Calculated properties

formula  space group  method  average volume per atom [Å^3/atom]  lab value
orthorhombic La2PdTe3  Pnma  r²SCAN+rVV10  29.3  -
tetragonal Ba2ZnS2F2  P-4m2  r2SCAN meta-GGA  21.6  -
tetragonal CsKPbBr4  I4mm  r²SCAN+rVV10  42.0  -
monoclinic Na5GeAs3  P21/c  r2SCAN meta-GGA  23.3  volume = 23.53 Å³/atom (diffraction)